We ran PBE on a 2D form of SnWS2Se2 and found that its average DOS within approximately ±0.2 eV of the Fermi level is 0.253 states/eV per atom.
We ran PET-MAD-S 1.6 (machine-learned potential) on TaSi4C5 (Imm2) and found that its bulk modulus K is 208 GPa.
In experiments on Sb2Se3 (Pnma), the bulk modulus is 32.7 GPa (powder, pressure-volume equation of state). When rhombohedral Sb2Se3 is calculated with PBE+D3(BJ), the bulk modulus K is 42 GPa.
When half-Heusler LiMgBi (F-43m) is calculated with optB88-vdW, the VRH Poisson's ratio is 0.225, the polycrystalline longitudinal sound velocity is 3.494 km s⁻¹, the polycrystalline transverse sound velocity is 2.082 km s⁻¹ and the θ_D from elastic constants is 230.6 K.
Measurements on TiCaO3 (Pnma) find a volume of 11.17 Å³/atom (diffraction). When cubic TiCaO3 (Pm-3m) is calculated with PBE, the cell volume per atom is 12 Å³ per atom.
We ran HSE06@PBE on Zn3S2Se (P3m1) and found that its calculated band gap is 2.7 eV.
When SiGe (P6_3/mmc) is calculated with PET-OMAD-S (machine-learned potential), the bulk modulus K is 81 GPa.
We ran PBEsol on Mn4Li12SO11 (Amm2) ((010) biaxial strain, ε = +3%) (remark: not the ground state) and found that its cell volume per atom is 11 Å³ per atom.
When Cu3Ba2ScO7 (Pmmm) is calculated with PBEsol, the longest Cu–X distance (X = first-shell neighbor) is 1.932 angstrom.
We ran RPBE on Zr3HfO8 (Pmm2) (-1.6% uniaxial strain parallel to [010]) and found that its average electron effective mass is 0.84 m_0.
When a 2D form of NiO2 is calculated with PW91 (remark: without LO-TO splitting), the highest phonon wavenumber at q = 0 (without LO–TO splitting) is 641 cm⁻¹.
In the lab, unstrained SnO2 (rutile (cassiterite), P42/mnm) shows a highest zone-centre phonon of 773 cm⁻¹ (Raman). We ran optB88-vdW on cassiterite (SnO2) (+0.8% uniaxial strain parallel to [001]) (remark: without LO-TO splitting) and found that its highest phonon wavenumber at q = 0 (without LO–TO splitting) is 701 cm⁻¹.
When AlIn2ScN4 (Cm) is calculated with SevenNet-l3i5 (machine-learned potential), the minimum optical phonon frequency ω_min at the Γ point (imaginary modes negative) is 90.65 cm⁻¹.
When RhSc (Pm-3m) (with the lattice vectors of YRh) is calculated with SCAN, the average DOS within approximately ±0.2 eV of the Fermi level is 0.449 states/eV per atom.
We ran PBE on Ni6Pt2GeSi7 (Pm) ((001) biaxial strain, ε = -3%) and found that its lattice constant a is 5.160 angstrom, its length of lattice vector b is 3.330 angstrom, its lattice constant c is 11.98 angstrom, its crystal density is 8.164 g/cc, its mean nearest-neighbour distance is 2.314 angstrom and its shortest Ge–X distance (X in the first shell) is 2.380 angstrom.
Experimentally, GeO2 (P42/mnm) has a volume of 9.21 Å³/atom (diffraction). We ran PBEsol on beta-quartz GeO2 and found that its cell volume per atom is 16 Å³ per atom.